First-principles data

Crystal & Space group & System & Method & Remark & Volume [Å3/atom] & measured \\
\hline
AsCaMn2P & P3m1, trigonal & 8 GPa & MACE-MPA-0 (machine-learned potential) & doubtful: it relaxed to a cell whose proportions differ from the given one's by over 8% & 16.4 & - \\
germanium(II) telluride & P6_3/mmc, hexagonal & - & rev-vdW-DF2 & - & 27.5 & GeTe (Fm-3m): volume 27.27 Å³/atom (diffraction) \\
BiS6Sb3 & R3m, rhombohedral & - & PET-OMAD-S+D3(BJ) (machine-learned potential) & - & 22.7 & - \\
Ge4Se3Sn2Te3 & Cm, monoclinic & - & MACE-MPA-0 (machine-learned potential) & - & 27.8 & - \\